- In₂GaAlO₆ (indium gallium aluminum oxide) (space group P6̄m2): r²SCAN conduction-band effective mass 0.26 m_0
- Ta4NiAl (space group I422): MACE-MPA-0 (machine-learned potential) minimum optical phonon frequency ω_min at the Γ point (imaginary modes negative) 43.40 cm^-1
- Zr2AuAg (space group Pmmm): HSE06 (remark: doubtful: it relaxed to a cell whose proportions differ from the given one's by over 8%) bulk elastic modulus 116 GPa
- Ti-Mo-Au compound Ti₂MoAu (space group Fm3̄m): LDA (remark: without LO-TO splitting) highest phonon wavenumber at q = 0 (without LO–TO splitting) 240 cm^-1
- Ti-Ir-Rh-In compound TiIrRhIn (space group I4̄m2), under biaxial strain of +1% in the (001) plane, other dimensions fixed: PBEsol (remark: without LO-TO splitting) highest phonon wavenumber at q = 0 (without LO–TO splitting) 230 cm^-1
- Mn-Cu compound Mn₅Cu (space group Cmmm): PBEsol (remark: doubtful) formation energy from the elements 0.1 eV atom⁻¹
- Mg-Sr-Au-Zn compound MgSrAu₂Zn₂ (space group P3̄m1): revTPSS volume 21 Å³/atom
- CaGeC (space group P4/nmm): HSE06 theoretical bandgap 0.0 eV
- ordered Hg₀.₆Zn₀.₄Se (space group Imm2): r²SCAN formation energy from the elements -0.5 eV atom⁻¹
- Sc3AlN4 (space group Pm-3m), +4.5% biaxial strain in the (001) plane, other dimensions held: HSE06 theoretical minimum direct band gap 1.518 eV, elastic strain energy 61.81 meV per atom, ⟨σ_∥⟩ (tension positive) 18.34 GPa
- AlYCO (space group R3̄m): HSE06 theoretical minimum direct band gap 2.008 eV
- Lu₄S₄TeSe (space group C2/m): r²SCAN+SOC formation energy from the elements -2.2 eV atom⁻¹
- Zn₃Cd₃O₂Te₄ (space group Cm): r²SCAN mean O–neighbor distance (4 nearest neighbors) 2.181 Å
- Ti₂ZnCl₄ (titanium zinc chloride) (space group C2/m), under an applied pressure of 2 GPa: LDA volume 20 Å³/atom
- La-Co-Ni-Cu compound La₂Co₅NiCu₄ (space group Cmmm): r²SCAN mean Co–neighbor distance (8 nearest neighbors) 2.514 Å
- PtSnS₂Se₂ (space group P3m1): r²SCAN-L (remark: doubtful: it includes the strain energy of another functional's geometry) formation energy from the elements -0.4 eV atom⁻¹
- kesterite SnAg₂CdS₄: HSE06 theoretical bandgap 1.5 eV
- GaBNAs (space group P6̄m2), -3% isotropic strain within the (0001) plane: GLLB-SC theoretical bandgap 0.5 eV
- Ag3AuSe2 (space group R32), +2% uniaxial strain along [11-20], other dimensions held: r²SCAN (remark: without LO-TO splitting) highest phonon wavenumber at q = 0 (without LO–TO splitting) 201 cm^-1
- La-Hf-Zn-In compound LaHf₂Zn₃In₆ (space group C2/m): HSE06 formation energy from the elements -0.3 eV atom⁻¹
- Sr₃BaSbBr₅ (space group Imm2): PET-OMat-S (machine-learned potential) volume 39 Å³/atom
- BaS2 (space group Immm), +3.6% biaxial strain in the (010) plane: r²SCAN (remark: without LO-TO splitting) highest phonon wavenumber at q = 0 (without LO–TO splitting) 492 cm^-1 [experiment: BaS2 (C2/c): highest zone-centre phonon 474 cm⁻¹ (nanostructure, Raman)]
- ordered In₁.₅Al₀.₅Se₃ (space group Cm): HSE06+D3(BJ) volume 25 Å³/atom
- Cd3SnSe4 (space group I-42m): HSE06 theoretical bandgap 1.6 eV